Computed values

In experiments on NaF (Fm-3m), the static permittivity is 5.05 (tabulated). RPBE gives rocksalt NaF a static dielectric constant of 6.5.
Measurements on Bi2Mo3O12 (P21/c) find a static permittivity of 19 (ceramic, at microwave frequency). r²SCAN+D3 gives Bi₂Mo₃O₁₂ (P2₁/c) (remark: D3 may have made this false) a static dielectric constant of 25.5.
Experiment gives NaCl (Fm-3m) a static permittivity of 5.9 (halite, 100 Hz to 10 MHz). r²SCAN+rVV10 gives NaCl a static dielectric constant of 5.2.
As measured, Bi12GeO20 (I23) has a static permittivity of 38.6 (single crystal). r²SCAN0 gives Bi₁₂GeO₂₀ (I23) a static dielectric constant of 40.5.
As measured, ZnSe (F-43m) has a static permittivity of 9.1 (unclamped). r²SCAN+D4 predicts that ZnSe has a static dielectric constant of 9.3.
Experiment gives KIO4 (I41/a) a static permittivity of 5.09 (scheelite structure, polycrystal, 298 K). PBE0 predicts that KIO4 (I41/a) has a static dielectric constant of 5.8.
As measured, MgTa2O6 (P42/mnm) has a static permittivity of 30.3 (ceramic, at microwave frequency). r²SCAN gives trirutile MgTa₂O₆ a static dielectric constant of 31.3.
Experiment gives Ba2MgWO6 (Fm-3m) a static permittivity of 20 (perovskite, ceramic, microwave frequency). B3LYP predicts that cubic double perovskite Ba₂MgWO₆ has a static dielectric constant of 24.9.